DFT results

r2SCAN run on BeZnHg3Te5 (Pm) finished: volume = 31.4 Å³ per atom
r2SCAN run on Ca2Hf2Ni11Pd (I4/mmm) finished: volume = 13.5 Å³ per atom
optB88-vdW run on ordered Cs0.5Rb0.5Br0.5I0.5 (P4/mmm), -3% uniaxial strain along [100] finished: volume = 49.6 Å³ per atom
PBEsol run on Ti4Ag3AuZn8 (I4/mmm) finished: volume = 15.3 Å³ per atom
OFR2 run on Mg3NbAu4 (P4/mmm) finished: volume = 17.0 Å³ per atom
rVV10 run on C4Cl4S3 (P-1) finished: volume = 20.3 Å³ per atom [observed: volume = 21.18 Å³/atom (180 K, diffraction)]
MACE-MPA-0 (machine-learned potential) run on Fe2CoPt2Ni (P4mm) finished: volume = 13.2 Å³ per atom
OFR2 run on AlYZn2 (Fm-3m) finished: volume = 17.8 Å³ per atom
HISS run on PtV2Ge4 (R-3m) (remark: doubtful) finished: volume = 17.6 Å³ per atom
MACE-MPA-0 (machine-learned potential) run on CoPt2Pd (P4/mmm) finished: volume = 14.5 Å³ per atom
PBEsol run on ordered AlP0.2As0.8 (R-3m) finished: volume = 17.7 Å³ per atom
EAM (force field) run on TiW2Al5 (P4/mmm), +1% uniaxial strain along [110] finished: volume = 17.1 Å³ per atom
PET-OMat-S (machine-learned potential) run on L21 MnCo2Al, -0.75% biaxial strain in the (001) plane finished: volume = 11.4 Å³ per atom
PBEsol run on Rh4Co5Ni (P-6m2) finished: volume = 11.9 Å³ per atom
HSE06+D3 run on GeH3Cl (Cmc21), at 4 GPa finished: volume = 12.9 Å³ per atom
r2SCAN run on Tl2RuCl2Br4 (C2/m) finished: volume = 29.1 Å³ per atom